- CoMoSe$_4$ in P2/c: PBEsol volume 17.9 Å³ per atom
- Mn6O in P-31m, -1.5% uniaxial strain along [11-20]: PBEsol volume 9.8 Å³ per atom
- ordered GeSe$_{0.5}$Te$_{0.5}$ in Pmn2$_1$, -1.2% biaxial strain in the (010) plane: rev-vdW-DF2 volume 25.7 Å³ per atom
- SiN2 in Pa-3, -1.2% biaxial strain in the (001) plane: SCAN+rVV10 volume 7.1 Å³ per atom
- CuInTe$_2$ in I$\bar{4}$2d, +1% biaxial strain in the (001) plane: PBEsol volume 29.8 Å³ per atom; vs lab value: unstrained CuInTe2 (I-42d): volume = 29.33 Å³/atom (diffraction)
- Ni$_2$AgRu$_4$ in Imm2: PBEsol volume 13.0 Å³ per atom
- NpH3 in P-3m1, +2.4% biaxial strain in the (0001) plane: MACE-MPA-0 (machine-learned potential) (remark: doubtful) volume 10.3 Å³ per atom
- Ga$_2$NP in Cm: PBEsol volume 15.3 Å³ per atom
- BaLa$_2$O$_2$ in I4/mmm: r2SCAN volume 34.7 Å³ per atom
- GeS$_2$ in I$\bar{4}$2d, -3% uniaxial strain along [001]: PET-OMat-S (machine-learned potential) volume 25.6 Å³ per atom; vs lab value: unstrained GeS2 (I-42d): volume = 22.88 Å³/atom (diffraction)
- Y$_2$Cu$_4$As$_5$ in I4/mmm: PET-OMAD-S (machine-learned potential) volume 17.2 Å³ per atom
- CaTiGe$_2$O$_7$ in C2, -1% biaxial strain in the (001) plane: MACE-MPA-0 (machine-learned potential) volume 12.7 Å³ per atom